Q: What does MACE-MPA-0 (machine-learned potential) give for Co2 Ge1 Ni1 Si2 Ti3 (Pm)?
A: The volume per atom is 13 Å³ per atom.

Task: estimate the DFT-PBE result for C5 Ge1 Pb2 Si4 (Pm).
Answer: volume per atom 15 Å³ per atom

As measured, MgAl2O4 (Fd-3m) has a volume of 9.42 Å³/atom (diffraction).
Task: estimate the DFT-PBEsol result for magnesium aluminum oxide spinel.
Answer: volume per atom 10 Å³ per atom

Q: What does SevenNet-l3i5 (machine-learned potential) give for Al1 As4 Ga2 In1 (Cm)?
A: The volume per atom is 25 Å³ per atom.

Task: estimate the PET-MAD-S 1.6 (machine-learned potential) result for In4GaBP3As3 (Cm).
Answer: volume per atom 23 Å³ per atom

Q: What does DFT (LDA) give for Mg1 Pb4 S1 Se5 Sn1 (Pm)?
A: The volume per atom is 26 Å³ per atom.

Task: estimate the DFT-PBE result for Ag4 Al1 Cu1 (Pm).
Answer: volume per atom 16 Å³ per atom

Q: What does DFT-PBE give for BaPbTi2O6 (P4mm)?
A: The volume per atom is 14 Å³ per atom.

In experiments on BaTiO3 (Pm-3m), the volume is 13.14 Å³/atom (298 K, diffraction).
Task: estimate the DFT-PBE result for cubic perovskite barium titanium oxide.
Answer: volume per atom 13 Å³ per atom

Measurements on Al (Fm-3m) find a volume of 16.41 Å³/atom (diffraction).
Task: estimate the EAM (force field) result for hcp aluminium (P6_3/mmc).
Answer: volume per atom 17 Å³ per atom

Q: What does MACE-MPA-0 (machine-learned potential) give for As2 In6 N1 P1 Sb2 (P1)?
A: The volume per atom is 28 Å³ per atom.

Task: estimate the DFT-PBEsol result for Ir2 Mo1 Ru1 Si8 (P2/m).
Answer: volume per atom 15 Å³ per atom

Task: estimate the PET-MAD-S 1.6 (machine-learned potential) result for Br6 Cd1 Cs2 Hg1 (P-3m1).
Answer: volume per atom 36 Å³ per atom

Q: What does DFT-PBE give for Al4 As1 P2 Sb1 (Pmm2)?
A: The volume per atom is 24 Å³ per atom.

Q: What does DFT-PBEsol give for Al3 As1 N1 P1 (P3m1)?
A: The volume per atom is 18 Å³ per atom.

Q: What does MACE-MPA-0 (machine-learned potential) give for CdZnAl3GaO8 (P-1)?
A: The volume per atom is 11 Å³ per atom.

Q: What does MACE-MPA-0 (machine-learned potential) give for B1 Co2 P1 W2 (Pmn2_1)?
A: The volume per atom is 11 Å³ per atom.

Q: What does PET-OMAD-S (machine-learned potential) give for C5 N1 Nb8 (Cmmm)?
A: The volume per atom is 12 Å³ per atom.

Task: estimate the MACE-MPA-0 (machine-learned potential) result for In1 O7 Si2 Y1 (C2).
Answer: volume per atom 13 Å³ per atom

Q: What does DFT-PBE give for AgBiO2 (R-3m)?
A: The volume per atom is 19 Å³ per atom.

Experiment gives HfSiO4 (I41/amd) a volume of 10.73 Å³/atom (diffraction).
Task: estimate the MACE-MPA-0+D3(BJ) (machine-learned potential) result for hafnium orthosilicate (Pmn2_1).
Answer: volume per atom 10 Å³ per atom

Task: estimate the MACE-MPA-0 (machine-learned potential) result for Ge1 Ir1 Ni1 Si1 (Pmm2).
Answer: volume per atom 14 Å³ per atom

Task: estimate the PET-OMAD-S+D3(BJ) (machine-learned potential) result for Cd1 Se3 Te2 Zn4 (R3m).
Answer: volume per atom 25 Å³ per atom

Q: What does DFT-PBEsol give for WSiC2 (P3m1)?
A: The volume per atom is 12 Å³ per atom.